At the r²SCAN level, FeTi2O5 in Cmcm shows a mean atomic volume of 11.4 A^3/atom. Experimentally, it has a volume of 11.62 Å³/atom (diffraction).
At the r²SCAN level, Pt3Bi2Se2 in No. 199 shows a mean atomic volume of 22.8 A^3/atom.
At the r2SCAN+rVV10 level, Co2PdTe6 in No. 162 shows a mean atomic volume of 23.1 A^3/atom.
At the HSE06 level, LiNiAsO4 in No. 74 shows a mean atomic volume of 9.6 A^3/atom.
According to vdW-DF3-opt2, Na2ZrN2 in P-3m1 has a mean atomic volume of 16.9 A^3/atom.
At the r²SCAN level, LiPdBi in No. 107 shows a mean atomic volume of 18.7 A^3/atom.
According to PBEsol, TaNb2O6 in No. 136 has a mean atomic volume of 11.7 A^3/atom.
According to r2SCANh, zircon-type LuCrO4 has a mean atomic volume of 12.6 A^3/atom. When LuCrO4 (I41/amd) is measured, the volume is 12.76 Å³/atom (diffraction).
At the r2SCAN+rVV10 level, rock-salt NaCl in Fm-3m shows a mean atomic volume of 21.6 A^3/atom. Measurements on it find a volume of 21.99 Å³/atom (293 K, diffraction).
At the r²SCAN level, Cs3Sr2Br7 in I4/mmm shows a mean atomic volume of 44.1 A^3/atom.
According to r2SCANh, Ti2SiN in No. 194 has a mean atomic volume of 12.1 A^3/atom.
At the r2SCAN+U level, LiNiSbO4 in No. 91 shows a mean atomic volume of 11.2 A^3/atom.
According to r2SCAN+rVV10, CaCu3Se3 in No. 148 has a mean atomic volume of 19.9 A^3/atom.
At the r²SCAN level, HfMoBe4 in F-43m shows a mean atomic volume of 11.6 A^3/atom.
At the LDA level, Zr6O2N in No. 58 shows a mean atomic volume of 15.2 A^3/atom.
According to r²SCAN, Cu3AsSe2S2 in No. 5 has a mean atomic volume of 19.7 A^3/atom.
According to r²SCAN, CaCdBi2 in No. 139 has a mean atomic volume of 29.5 A^3/atom.
At the HSE06+D3 level, HgGeB4C16N16 in P-3m1 shows a mean atomic volume of 16.4 A^3/atom.
At the r²SCAN level, Fe3Pt4Ag in No. 123 shows a mean atomic volume of 14.5 A^3/atom.
According to r2SCAN+rVV10, ordered Sc2Te2.5S0.5 in No. 12 has a mean atomic volume of 27.6 A^3/atom.
According to r²SCAN, LaBi3Te6 in R3m has a mean atomic volume of 37.4 A^3/atom.
According to r²SCAN, ZrIrAs in No. 62 (spin-paired calculation) has a mean atomic volume of 16.6 A^3/atom.
According to r²SCAN, Ti3O2 in No. 167 has a mean atomic volume of 11.1 A^3/atom.
According to r²SCAN, La3BiS6 in No. 11 has a mean atomic volume of 24.9 A^3/atom.